Formula	Symmetry	Case	Theory	Cell volume per atom [Å3/atom]	observed
SiGe	R3m, No. 160	+0.5% (0001) biaxial strain	Tersoff (force field)	21.4	-
InAlO3	R-3c, No. 167	-	DFT (PBE)	10.3	-
SnGe2Te3	P-3m1	-1% biaxial strain in the (0001) plane	DFT (PBEsol)	27.0	-
KLaZr2O6	P4/mmm, No. 123	-	DFT (PBE)	14.4	-
CsCl-type YAu	-	-	DFT (PBE)	23.4	volume 22.54 Å³/atom (diffraction)
Al2TaNbS8	C2	+3% biaxial strain in the (001) plane	DFT (PBEsol)	25.6	-
LaLuAl2O6	I-42m, No. 121	-	DFT (PBEsol)	10.3	-
GaAlSb2	P-4m2, No. 115	-	revTPSS	29.1	-
WS3	P4/nmm, No. 129	-	DFT (PBEsol)	29.0	-
ZnSiN2	R3m	-0.75% uniaxial strain along [11-20]	DFT (PBEsol)	10.4	-
TiNiGeSi	Pmn21, No. 31	-	PET-OMat-S (machine-learned potential)	13.9	-
CuAl	R-3m, No. 166	-	revPBE	14.0	CuAl (C2/m): volume 14.03 Å³/atom (diffraction)
MnP-type NiGe	-	-	DFT-LDA	12.7	volume 13.40 Å³/atom (diffraction)
CoNiB2	P21/m	-	DFT (PBEsol)	7.7	-
NaCl-type TlI	-	-	revPBE	49.4	TlI (Pm-3m): volume 36.99 Å³/atom (diffraction)
Cd2Zn3S3Te2	R3m	-	DFT (PBEsol)	24.8	-
TiNbSi2	Cmmm, No. 65	-2.4% (001) biaxial strain	DFT (PBEsol)	14.5	-
SnGeO4	P21/c	-1.6% biaxial strain in the (001) plane	rigid-ion Morse (force field)	9.8	-
ThCu2H2	P6/mmm, No. 191	-	DFT-LDA	11.6	-
BiSb3SeTe5	R3m, No. 160	+1% (0001) biaxial strain	PBE+D3(BJ)	31.3	-
WMoO6	P21/m	-3% uniaxial strain along [001]	DFT (PBE)	14.3	-
Co2Pt3Si10	I4/mmm, No. 139	-	r2SCAN meta-GGA	14.4	-
NiIn4	Ccce, No. 68	+2% (001) biaxial strain	DFT (PBE)	24.6	-
chalcopyrite CuGaSe2	I-42d	at 2 GPa	WC	21.2	CuGaSe2 (I-42d) at ambient pressure: volume 21.76 Å³/atom (293 K, diffraction)
RuNiBi2	P-3m1, No. 164	+1.6% (0001) biaxial strain	DFT (PBE)	21.0	-
Sn2HfGeSi2N8	Pm, No. 6	-	DFT-LDA	13.3	-
HfZr3Se8	P4/mmm, No. 123	-	DFT (PBEsol)	22.9	-
rock-salt SnSb	Fm-3m, No. 225	-	DFT-LDA	28.0	volume 28.79 Å³/atom (diffraction)
GaAl2As3	I-4m2, No. 119	-	PET-MAD-S 1.6 (machine-learned potential)	22.9	-
C15 Au2Pb	-	+1% (001) biaxial strain	DFT (PBEsol)	21.1	unstrained Au2Pb (Fd-3m): volume 20.75 Å³/atom (diffraction)
In4S5Se	C2, No. 5	+0.5% uniaxial strain parallel to [100]	PET-OMAD-S (machine-learned potential)	22.6	-
CaFe2Sb3O8	Ama2, No. 40	-	PBE+U	16.3	-